First-principles data

[r2SCAN+D3(BJ)] monoclinic Si₂H₂Cl₄ (P2₁/c): density = 1.805 g/cm³, mean distance to the nearest neighbour = 1.761 Å, lattice constant a = 7.031 Å, lattice constant b = 6.516 Å, lattice constant c = 8.339 Å, β of the conventional cell = 105.6 °
[r²SCAN] fluorite-type PbO₂: density = 10.49 g/cm³, mean distance to the nearest neighbour = 2.308 Å, lattice constant a = 5.330 Å, shortest distance from Pb to another atom = 2.308 Å [expt.: a = 5.349 Å (fluorite); PbO2 (plattnerite, P42/mnm): density 9.42 g/cm³ (natural mineral)]
[r²SCAN] trigonal As₃Al₅N₇P (P3m1): density = 3.535 g/cm³, mean distance to the nearest neighbour = 1.944 Å, lattice constant a = 3.175 Å, lattice constant c = 26.30 Å, mean distance from the As site to its first shell of neighbours = 2.319 Å
[GGA-PBEsol] cubic Nb₂MoIr (Fm3̄m): density = 12.31 g/cm³, mean distance to the nearest neighbour = 2.749 Å, lattice constant a = 6.348 Å, mean distance from the Ir site to its 8 nearest neighbours = 2.749 Å
[r²SCAN] monoclinic OsAlO₄ (P2₁/c): density = 7.876 g/cm³, mean distance to the nearest neighbour = 1.902 Å, lattice constant a = 5.331 Å, lattice constant b = 4.490 Å, lattice constant c = 5.378 Å, β of the conventional cell = 112.9 °
[r2SCAN+rVV10] trigonal ReSn₃S₂Se₆ (P3m1): density = 6.149 g/cm³, mean distance to the nearest neighbour = 2.612 Å, lattice constant a = 3.738 Å, lattice constant c = 24.11 Å, mean distance from the Re site to its 6 nearest neighbours = 2.489 Å
[HSE06+D3] cubic SnF₄ (I4̄3m): density = 4.626 g/cm³ [expt.: SnF4 (I4/mmm): density 4.78 g/cm³ (292 K)]
[r²SCAN] tetragonal TaNbRu₃ (I4mm): density = 12.24 g/cm³, mean distance to the nearest neighbour = 2.626 Å
[r²SCAN] marcasite CoN₂: density = 6.296 g/cm³, mean distance to the nearest neighbour = 1.518 Å, lattice constant a = 3.751 Å, lattice constant b = 4.582 Å, lattice constant c = 2.669 Å, mean distance from the Co site to its 6 nearest neighbours = 1.953 Å
[r²SCAN] tetragonal MgLaYAl (P4₂/mmc): density = 4.255 g/cm³, mean distance to the nearest neighbour = 3.283 Å
[r²SCAN] monoclinic LiNaBi₂Se₄ (P2/m): density = 6.188 g/cm³, mean distance to the nearest neighbour = 2.935 Å, lattice constant a = 7.213 Å, lattice constant b = 4.163 Å, lattice constant c = 7.235 Å, β of the conventional cell = 109.4 °
[r²SCAN] rhombohedral ordered BaIn₀.₅Al₀.₅ (R3m): density = 3.843 g/cm³, mean distance to the nearest neighbour = 3.192 Å, lattice constant a = 4.721 Å, lattice constant c = 27.96 Å, mean distance from the In site to its 3 nearest neighbours = 2.726 Å
[r²SCAN] Nb (Im-3m), -2% uniaxial strain along [001]: density = 8.596 g/cm³, mean distance to the nearest neighbour = 2.857 Å, shortest distance from Nb to its first shell of neighbours = 2.857 Å, longest distance from Nb to its first shell of neighbours = 2.857 Å, mean transverse strain = 0.746 % [expt.: unstrained Nb (cubic, Im-3m): density 8.57 g/cm³ (298 K)]
[r²SCAN] cubic MgHfNi₄ (F4̄3m), -2.4% biaxial strain in the (001) plane: density = 9.577 g/cm³, mean distance to the nearest neighbour = 2.465 Å, shortest distance from Mg to its first shell of neighbours = 2.750 Å, longest distance from Mg to its first shell of neighbours = 2.912 Å, strain normal to the (001) plane = 2.656 %
[GGA-PBEsol] Au5Bi (P2/m): density = 17.52 g/cm³, lattice constant a = 4.430 Å, lattice constant b = 4.112 Å, lattice constant c = 6.579 Å, β of the conventional cell = 109.2 °, mean distance from the Bi site to its 12 nearest neighbours = 3.024 Å
[r²SCAN] cubic GeSe (Pm3̄m): density = 6.077 g/cm³, mean distance to the nearest neighbour = 2.997 Å, lattice constant a = 3.460 Å, mean distance from the Ge site to its 8 nearest neighbours = 2.997 Å [expt.: GeSe (Pnma): density 5.6 g/cm³]
[GGA-PBEsol] rhombohedral CsGdS₂ (R3̄m): density = 5.146 g/cm³, mean distance to the nearest neighbour = 2.938 Å, lattice constant a = 4.081 Å, lattice constant c = 23.77 Å, mean distance from the Gd site to its 6 nearest neighbours = 2.772 Å [expt.: a = 4.117, c = 24.041 Å (293 K, diffraction)]
[GGA-PBEsol] Sc5Tl3 (P4/mmm): density = 7.628 g/cm³, mean distance to the nearest neighbour = 3.103 Å, lattice constant a = 3.324 Å, lattice constant c = 16.51 Å, mean distance from the Tl site to its 12 nearest neighbours = 3.177 Å
[GGA-PBEsol] tetragonal ZrHf₂Zn₃ (P4/mmm): density = 10.21 g/cm³, mean distance to the nearest neighbour = 2.822 Å, lattice constant a = 3.267 Å, lattice constant c = 9.816 Å, mean distance from the Hf site to its 14 nearest neighbours = 3.011 Å
[GGA-PBEsol] orthorhombic CrNi₂ (Pnma): density = 8.903 g/cm³, mean distance to the nearest neighbour = 2.424 Å, lattice constant a = 4.206 Å, lattice constant b = 4.006 Å, lattice constant c = 7.500 Å, mean distance from the Ni site to its 12 nearest neighbours = 2.460 Å
[r2SCAN+D3(BJ)] rhombohedral LaZnPTe (R3̄m): density = 5.466 g/cm³, mean distance to the nearest neighbour = 2.760 Å, lattice constant a = 4.256 Å, lattice constant c = 42.16 Å, mean distance from the La site to its 6 nearest neighbours = 3.105 Å
[r²SCAN] tetragonal Hf₅Cd₃ (P4/mmm) (remark: doubtful): density = 11.97 g/cm³
[r²SCAN] rhombohedral Ag₃AsSe₃ (R3c): density = 6.308 g/cm³, mean distance to the nearest neighbour = 2.485 Å, lattice constant a = 11.37 Å, lattice constant c = 8.962 Å, mean distance from the Se site to its 4 nearest neighbours = 2.601 Å [expt.: a = 11.299, c = 8.759 Å (diffraction)]
[HSE06+D3] orthorhombic Se (Cmme): density = 4.180 g/cm³, mean distance to the nearest neighbour = 2.145 Å, lattice constant a = 4.185 Å, lattice constant b = 10.53 Å, lattice constant c = 5.697 Å, mean distance from the Se site to its first shell of neighbours = 2.145 Å [expt.: Se (phase not stated): density 4.79 g/cm³ (one of several solid forms)]